La4Bi3Te (I4/mmm) / r2SCAN+rVV10 / ρ_calc: 7.62 g/cc / decomposition energy (negative if stable): -1 meV atom⁻¹ / cohesive energy Ec: 4.85 eV per atom / total density of states (TDOS) at EF: 0.30 per eV per atom
gamma-InSe (R3m) / DD-r2SCANH with spin-orbit coupling / calculated band-gap energy: 1.54 eV; vs expt.: band gap = 1.35 eV (layered bulk crystal, polytype not specified, optical transmission)
CoVTe2 (P-3m1) / r²SCAN / V/N: 20.8 A^3/atom
Au8Ge7P9 (Pc), (100) surface / r²SCAN / surface energy γ: 0.48 J/m^2
Ga2MoO6 (P42/mnm), (110) surface plane / r2SCAN+rVV10 / semi-local DFT ionization potential (IP): 7.82 eV / semilocal EA: 6.82 eV
PbVO3Cl (Pnma), (100) surface plane / r2SCAN+rVV10 / valence band maximum below the vacuum level: 6.54 eV
Be4PoTe3 (Pmn21), (100) surface plane / r2SCAN+rVV10 / surface energy γ: 0.50 J/m^2
HfPd2Ag2 (Cmcm), (151) surface plane / PBEsol / vacuum work function: 4.59 eV
Mg3Co4GaSnGe3 (P4/nmm) / r²SCAN / maximum local magnetic moment: 0.87 μB / μ_0M_s: 0.00 T / magnitude of the spin polarisation of the Fermi-level density of states: 0.00 % / FM stabilisation energy against the most favourable competing order: -21 meV per magnetic atom
K3TeI (R3c) / r2SCAN+rVV10 / V/N: 50.2 A^3/atom
BaThSc2Ge2N (P4/nmm) / r²SCAN / formation enthalpy: -1.21 eV per atom
Hf2ZrAlN (Cmcm) / r²SCAN / V/N: 16.9 A^3/atom
BaCaPd4Si4 (P4/mmm), (001) surface plane / r²SCAN / surface energy γ: 0.82 J/m^2
SrLaCuTiO6 (Pmma) / r2SCAN+U / maximum local magnetic moment: 0.69 μB / μ_0M_s: 0.00 T / magnitude of the spin polarisation of the Fermi-level density of states: 0.00 % / FM stabilisation energy against the most favourable competing order: -58 meV per magnetic atom
MgZnS2 (F-43m), P on S's site / r2SCAN, against HSE06's band edges / acceptor ionisation energy (EA − EV): 1.35 eV / energy separation between the deepest defect level and the nearest band edge: 1.35 eV / acceptor-related emission peak energy: 1.69 eV / classical energy barrier to non-radiative capture at the defect: 1.17 eV
ZnTa2N4 (Fd-3m), (111) surface plane / r²SCAN / surface energy γ: 1.74 J/m^2
AcThB4C2 (R-3m), (10-17) surface plane / r²SCAN / surface energy γ: 1.49 J/m^2
Tm2Ni3Si5 (Ibam) / r²SCAN / ρ_calc: 7.49 g/cc / decomposition energy (negative if stable): -12 meV atom⁻¹ / total density of states (TDOS) at EF: 0.25 per eV per atom
CsSc5Zr2Te12 (C2/m) / r2SCAN+rVV10 / formation enthalpy: -1.33 eV per atom
Hf20C16Sb8I (P-3m1) / r2SCAN+rVV10 / net spin moment: 0.00 μ_B/atom
CaScMg7Sn (P4/nmm) / r²SCAN / V/N: 24.5 A^3/atom
HgPt4Te3 (P-3m1) / r²SCAN / modulus of rigidity (G): 20 GPa / modulus of elasticity: 52 GPa
TiIrO4 (Cmmm) / SCAN / ρ_calc: 7.98 g/cc / total density of states (TDOS) at EF: 0.24 per eV per atom
La6O8(O2) (C2/m) / r²SCAN / net spin moment: 0.00 μ_B/atom